Computed values

crystal; space group; case; functional; remark; result; experiment
rhombohedral AlInSe2Te; No. 160; -; vdW-DF-C09; -; density of states within about 0.2 eV of the Fermi level 0.258 states/eV per atom; -
TiSi; Cmmm; -3.6% uniaxial strain along [001], other dimensions held; PBEsol; -; "density of states within about 0.2 eV of the Fermi level 0.566 states/eV per atom; mean Fermi velocity 4.625 10⁵ m/s; energy relative to the unstrained cell 16.71 meV/atom; uniaxial stress, positive in tension -10.41 GPa"; -
rhombohedral BaPbH6; No. 166; -; PBEsol; doubtful; density of states within about 0.2 eV of the Fermi level 0.034 states/eV per atom; -
trigonal Ni2OS; No. 156; -; PBEsol; -; "density of states within about 0.2 eV of the Fermi level 1.028 states/eV per atom; mean Fermi velocity 2.856 10⁵ m/s"; -
trigonal W2MoCrN4; No. 164; -3% uniaxial strain along [0001], other dimensions held; r²SCAN; doubtful: the average over energy may be far from the value at the Fermi level itself, and can even change the other way; density of states within about 0.2 eV of the Fermi level 0.418 states/eV per atom; -
trigonal MoRe; No. 156; -; RPBE; -; "density of states within about 0.2 eV of the Fermi level 1.123 states/eV per atom; mean Fermi velocity 3.721 10⁵ m/s"; -
MnP-type PtSi; -; +2% biaxial strain in the (001) plane, other dimensions held; PBEsol; -; density of states within about 0.2 eV of the Fermi level 0.249 states/eV per atom; -
B2 ScAg; No. 221; -; PBEsol; -; "density of states within about 0.2 eV of the Fermi level 0.826 states/eV per atom; mean Fermi velocity 4.466 10⁵ m/s; melting point 1517 K"; melting point = 1503 K
trigonal EuGeN2; No. 156; -2% biaxial strain in the (0001) plane; PBEsol; doubtful; "density of states within about 0.2 eV of the Fermi level 0.706 states/eV per atom; spin polarisation near the Fermi level 88.75 %"; -
trigonal SnReS2Se2; No. 156; +1.5% biaxial strain in the (0001) plane; rev-vdW-DF2; -; "density of states within about 0.2 eV of the Fermi level 0.461 states/eV per atom; energy relative to the unstrained cell 4.855 meV/atom; mean in-plane stress, positive in tension 2.537 GPa"; -
trigonal TaSn2S4Se2; No. 156; -; optB86b-vdW; -; density of states within about 0.2 eV of the Fermi level 0.261 states/eV per atom; -
Heusler AuCuZn2; No. 225; -; PBEsol+D3(BJ); -; "density of states within about 0.2 eV of the Fermi level 0.245 states/eV per atom; mean Fermi velocity 13.61 10⁵ m/s"; -
rhombohedral Al2B2N3As; No. 160; at 3 GPa; r²SCAN+D4; -; density of states within about 0.2 eV of the Fermi level 0.088 states/eV per atom; -
rhombohedral ZrRuSiN; No. 160; -; r²SCAN; -; "density of states within about 0.2 eV of the Fermi level 0.598 states/eV per atom; mean Fermi velocity 2.931 10⁵ m/s"; -
tetragonal Nb2Se5; No. 139; -; SCAN; -; density of states within about 0.2 eV of the Fermi level 0.490 states/eV per atom; -
cubic Ni4N; No. 221; +0.5% biaxial strain in the (110) plane; PBE; -; "density of states within about 0.2 eV of the Fermi level 1.585 states/eV per atom; spin polarisation near the Fermi level -61.89 %; largest spin moment on one atom 0.712 μB; energy relative to the unstrained cell 0.368 meV/atom; mean in-plane stress, positive in tension 0.987 GPa"; -
NaCl-type BAs; -; -; PBEsol; -; "density of states within about 0.2 eV of the Fermi level 0.387 states/eV per atom; mean Fermi velocity 12.17 10⁵ m/s"; -
tetragonal Sr2ZnOsO6; No. 123; -; PBEsol; -; density of states within about 0.2 eV of the Fermi level 0.581 states/eV per atom; -
TiTaNbSi6; P2; -; PBEsol; -; density of states within about 0.2 eV of the Fermi level 0.252 states/eV per atom; -
FeCl2; -; free-standing 2D crystal; MS2; -; "density of states within about 0.2 eV of the Fermi level 0.764 states/eV per atom; spin polarisation near the Fermi level -100 %; largest spin moment on one atom 3.505 μB"; -
Si2SeCTe5; P3m1; at 2 GPa; LDA; doubtful; density of states within about 0.2 eV of the Fermi level 0.164 states/eV per atom; -
tetragonal BaTiSb2; No. 139; -; PBE; -; density of states within about 0.2 eV of the Fermi level 0.928 states/eV per atom; -
tetragonal ordered Cd0.5Hg0.5Se; No. 123; started as Amm2; PBEsol; -; "density of states within about 0.2 eV of the Fermi level 0.331 states/eV per atom; mean Fermi velocity 6.035 10⁵ m/s; energy relative to the P4/mmm structure 0.00 meV/atom"; -
Hf2Au3Ga3; Amm2; -; RPBE; -; density of states within about 0.2 eV of the Fermi level 0.532 states/eV per atom; -
Bi2Te3-type In2Te3; No. 166; +2.4% biaxial strain in the (0001) plane, other dimensions held; PBE+D2; -; density of states within about 0.2 eV of the Fermi level 0.285 states/eV per atom; -
monoclinic TaWSi4; No. 12; +1.2% biaxial strain in the (010) plane; PBE; -; "density of states within about 0.2 eV of the Fermi level 0.258 states/eV per atom; energy relative to the unstrained cell 4.756 meV/atom; mean in-plane stress, positive in tension 4.435 GPa"; -
cubic Si4Ge3C; No. 215; -; PBEsol; doubtful; density of states within about 0.2 eV of the Fermi level 0.060 states/eV per atom; -
PbSi3C2Ge2; P3m1; -; SCAN; doubtful; density of states within about 0.2 eV of the Fermi level 0.151 states/eV per atom; -
hexagonal ordered Zr0.5Ti0.5N; No. 187; -0.75% biaxial strain in the (0001) plane; PBEsol; -; "density of states within about 0.2 eV of the Fermi level 0.284 states/eV per atom; energy relative to the unstrained cell 2.486 meV/atom; mean in-plane stress, positive in tension -4.614 GPa"; -
MnCoPtCu; Pmmm; -; LDA; -; "density of states within about 0.2 eV of the Fermi level 1.082 states/eV per atom; spin polarisation near the Fermi level -18.57 %; largest spin moment on one atom 3.507 μB"; -
trigonal HfZrTiN3; No. 156; -1.5% biaxial strain in the (0001) plane; PBE; -; "density of states within about 0.2 eV of the Fermi level 0.350 states/eV per atom; energy relative to the unstrained cell 7.136 meV/atom; mean in-plane stress, positive in tension -6.911 GPa"; -
trigonal CoPtCu; No. 156; -; LDA; -; "density of states within about 0.2 eV of the Fermi level 0.945 states/eV per atom; mean Fermi velocity 3.642 10⁵ m/s; spin polarisation near the Fermi level -61.74 %; largest spin moment on one atom 1.679 μB"; -